Calculated properties

Ag₂CoAl (No. 225) by PET-OMat-S (machine-learned potential) → formation energy 0.16 eV per atom
SrCa₆Si (No. 123) by PBE (remark: doubtful: it includes the strain energy of another functional's geometry) → formation energy -0.01 eV per atom
boron monophosphide (No. 187), initial structure: WC type by PBE+D3(BJ) → formation energy 0.79 eV per atom [experimental value: BP (cubic, F-43m): formation enthalpy -29 kcal/mol (295 K, from violet phosphorus)]
TiMo₂ReS₈ (No. 156) by PBE+D3(BJ) → formation energy -0.93 eV per atom
MnFePtNi₉ (No. 38) by WC (remark: doubtful: it includes the strain energy of another functional's geometry) → formation energy -0.07 eV per atom
ZnSn₂PbO₄ (No. 107) by PBEsol (remark: doubtful: it includes the strain energy of another functional's geometry) → formation energy -1.22 eV per atom
KMgLaWO₆ (No. 216) by LDA (remark: doubtful: it includes the strain energy of another functional's geometry) → formation energy -2.95 eV per atom
CaPbZr₂O₆ (No. 25) by WC (remark: doubtful: it includes the strain energy of another functional's geometry) → formation energy -2.90 eV per atom
AgScF₄ (No. 166) by PBE → formation energy -2.88 eV per atom
ScAlSiO (No. 166) by r2SCAN → formation energy -1.57 eV per atom
GeTi2O6 (C222) by r2SCAN (remark: doubtful: it includes the strain energy of another functional's geometry) → formation energy -2.70 eV per atom
GeTeO4 (Cmmm) by rSCAN (remark: doubtful: it includes the strain energy of another functional's geometry) → formation energy -1.22 eV per atom
Pb₃GeSn₂ (No. 44) by SevenNet-0 (machine-learned potential) (remark: doubtful: it relaxed to a cell whose proportions differ from the given one's by over 8%) → formation energy 0.17 eV per atom
CoPdNi₂Si₈ (No. 8) by MACE-MPA-0 (machine-learned potential) → formation energy -0.35 eV per atom
CuSnO₂ (No. 129) by rev-vdW-DF2 → formation energy -0.99 eV per atom
TbV₄Al₈ (No. 139) by PBE → formation energy -0.26 eV per atom
V₅Si₂C (No. 140) by PBE → formation energy -0.44 eV per atom
ScHf₂Zr (No. 25) by PBEsol → formation energy -0.01 eV per atom
Y₂Mg₃Cd₅ (No. 38) by PET-OMat-S (machine-learned potential) → formation energy -0.08 eV per atom
Sn₃ZnO₄ (No. 99) by PBE+D3(BJ) → formation energy -1.26 eV per atom
Ca₃HfTiO₇ (No. 107) by MACE-MPA-0 (machine-learned potential) → formation energy -3.27 eV per atom
Nb₄Te₃ (No. 166) by LDA → formation energy 0.05 eV per atom
lanthanum pyrosilicate (No. 11) by MACE-MPA-0+D3(BJ) (machine-learned potential) → formation energy -3.45 eV per atom
AlBNP (P3m1) by rVV10 (remark: doubtful: it includes the strain energy of another functional's geometry) → formation energy -0.06 eV per atom
ScTaIn₂As₂ (No. 22) by PET-OMAD-S (machine-learned potential) → formation energy -0.25 eV per atom
AlB₃N₄ (No. 44) by PET-MAD-S 1.6 (machine-learned potential) (remark: doubtful: it includes the strain energy of another functional's geometry) → formation energy -1.02 eV per atom
In₃P₂As (No. 44) by PET-MAD-S 1.6 (machine-learned potential) → formation energy -0.38 eV per atom
Tb4Co4Ge7 (I4/mmm) by PBE → formation energy -0.58 eV per atom
TaWS₃Se (No. 156) by r2SCAN+D3(BJ) → formation energy -1.02 eV per atom
Pb₂HfTiO₆ (No. 38) by PW91 → formation energy -2.44 eV per atom
iron platinum (No. 166) by LDA (remark: doubtful: it includes the strain energy of another functional's geometry) → formation energy -0.01 eV per atom [experimental value: FePt (P4/mmm): formation enthalpy -46 kJ/mol (high-temperature direct synthesis calorimetry)]
W₂SSe₃ (No. 164), ordered P3̄m1 structure with 5% unlike-atom pairs by PBEsol (remark: doubtful: it includes the strain energy of another functional's geometry) → formation energy -0.66 eV per atom